DFT results

crystal; symmetry; case; theory; remark; cell volume per atom [A^3/atom]; measured
trigonal Sn2TeSe6; No. 162; -; BEEF-vdW; -; 30.3; -
Cu2ZnGeS3Te; P1; at 6 GPa; DFT-r2SCAN; -; 19.1; -
CrFeCo4Al2; R-3m; -; MACE-MPA-0 (machine-learned potential); -; 11.6; -
tetragonal Ir-Ni compound Ir8Ni; No. 139; -; GFN1-xTB (tight binding); -; 15.1; -
trigonal yttrium hafnium nitride Y2Hf3N4; No. 164; -; DFT-r2SCAN; -; 14.1; -
cubic C4H12Br4FeAs; No. 216; -; HSE06+D3; -; 15.8; -
monoclinic ordered LiHf0.5Zr1.5N3; No. 8; at 4 GPa; DFT-r2SCAN; -; 11.4; -
orthorhombic barium calcium zirconium oxide BaCa5ZrO8; No. 71; -; rigid-ion Morse (force field); -; 15.6; -
trigonal magnesium nitride Mg3N2; No. 164; -1.5% biaxial strain in the (11-20) plane; MACE-MPA-0 (machine-learned potential); -; 11.4; -
tetragonal Cu-Au-Sn compound CuAuSn; No. 139; -; DFT-HSE06; -; 18.3; -
tetragonal Cs3O4F; No. 139; at 2 GPa; PET-OMAD-S (machine-learned potential); -; 21.6; -
orthorhombic tantalum niobium tin selenide Ta2NbSnSe8; No. 25; -; r²SCAN+rVV10; -; 23.6; -
CsBe2I5; C2; -; DFT-PBEsol; -; 36.6; -
orthorhombic ordered Sn0.4Ge0.6Se; No. 71; +3% biaxial strain in the (001) plane; DFT-PBEsol; -; 24.3; -
cubic H8N2ClF; No. 216; at 5 GPa; PET-MAD-S 1.6+D3(BJ) (machine-learned potential); -; 6.8; -
tetragonal aluminum telluride Al2Te3; No. 109; +1.2% uniaxial strain along [110]; DFT-r2SCAN; -; 36.0; -
cubic KSbF6; No. 225; -; r²SCAN+SOC; -; 22.8; -
AuCu I; -; -4.5% biaxial strain in the (100) plane; r²SCAN+SOC; -; 14.3; unstrained AuCu (P4/mmm): volume = 14.39 Å³/atom (diffraction)
monoclinic strontium platinum silicide Sr2Pt6Si; No. 12; -1.5% uniaxial strain along [100]; DFT-r2SCAN; -; 18.5; -
tetragonal Pt-Ni-Ag compound Pt5NiAg4; No. 123; -; MACE-MPA-0 (machine-learned potential); -; 15.9; -
SrHfSb2O8; P-3m1; -; DFT-PBEsol; -; 16.7; -
tetragonal platinum hafnium germanide Pt2HfGe2; No. 139; -; SevenNet-l3i5 (machine-learned potential); doubtful: it relaxed to a cell whose proportions differ from the given one's by over 8%; 17.6; -
Cu3Ta13; Amm2; -; DFT-PBEsol; -; 16.7; -
tetragonal ordered IrNiCuAl0.5Ga2.5; No. 107; at 16 GPa; PET-OMAD-S (machine-learned potential); -; 11.9; -
PdSn3; Cmce; +3% biaxial strain in the (100) plane; DFT-PBEsol; -; 23.1; unstrained PdSn3 (Cmce): volume = 22.45 Å³/atom (diffraction)
rhombohedral Ag-Cu-Bi compound AgCu2Bi4; No. 166; -; HISS; -; 24.6; -
orthorhombic Ba-Sr-Hg compound BaSr2Hg4; No. 71; -3% biaxial strain in the (001) plane; DFT-r2SCAN; -; 32.1; -
tetragonal Co-Zn-Al compound Co4ZnAl3; No. 123; -; DFT-HSE06; -; 11.2; -
monoclinic magnesium vanadium oxide Mg2VO3; No. 12; -; PET-OMat-S (machine-learned potential); doubtful; 10.1; -
trigonal hafnium carbide Hf6C; No. 162; -; r²SCAN+SOC; -; 20.1; -
hexagonal iron gallium carbide Fe2GaC; No. 194; -; MS1; not the ground state; 10.5; -
tetragonal Rb2GeBr2I2; No. 139; +1% biaxial strain in the (001) plane; DFT-HSE06; -; 41.1; -